First-principles data

Crystal  Space group  Case  Functional  Cell volume per atom [Å^3/atom]  measured
Co3N  P6322  -1.5% biaxial strain in the (11-20) plane  DFT (PBEsol)  9.1  -
Ta2Cu  Fmmm  -  DFT-LDA  15.3  -
CaNbNO2  P4mm  -  HSE06 hybrid DFT  13.7  -
HGaO2  R3m  -  Hartree-Fock  9.2  HGaO2 (Pnma): volume 8.21 Å³/atom (303 K, diffraction)